AlBN2 (R3m), -0.5% biaxial strain in the (0001) plane; GW (G0W0 from PBE); calculated minimum direct energy gap 5.513 eV
BiSb3Te6 (R3m); hybrid DFT (HSE06); calculated minimum direct energy gap 0.202 eV [lab value: BiSb3Te6 (alloy, R-3m): band gap = 0.17 eV (FTIR absorption edge)]
Ba₂LaNbO₆ (C2/m); hybrid DFT (HSE06); calculated minimum direct energy gap 4.748 eV
Li₃O₄Ta (Pmn2₁); HSEsol; calculated minimum direct energy gap 6.902 eV [lab value: Li3O4Ta (alloy, Fm-3m): smallest direct gap = 4.95 eV (diffuse reflectance)]
InKSe₂ (I4̄2d), +2% biaxial strain in the (001) plane, other dimensions held; HSE06@PBE; calculated minimum direct energy gap 1.985 eV [lab value: InKSe2 (C2/c): band gap = 2.71 eV (film, UV/visible spectroscopy)]
Ge₆Si₅Sn (P4̄m2), +2.25% shear strain between [110] and [001]; HSE06@PBE; calculated minimum direct energy gap 0.813 eV
Bi₃Ca₂Mg₄Sb (Cm), on the lattice of Ca2Mg4AsBi3; HSE06@PBE; calculated minimum direct energy gap 1.506 eV
Na2ZnSiO4 (Pc), +2.4% biaxial strain in the (001) plane; HSE06@PBE; calculated minimum direct energy gap 5.151 eV
Sb2STe2 (R3m); HSE06@PBE; calculated minimum direct energy gap 0.644 eV
27R-CSi; GFN1-xTB (tight binding); calculated minimum direct energy gap 3.119 eV [lab value: CSi (3C, F-43m): smallest direct gap = 6.0 eV (298 K)]
SeSnTeZn (P3m1); mBJ; calculated minimum direct energy gap 1.588 eV
Al2O3 (R-3); HSE06@PBE; calculated minimum direct energy gap 7.728 eV [lab value: Al2O3 (R-3c): band gap = 8.8 eV]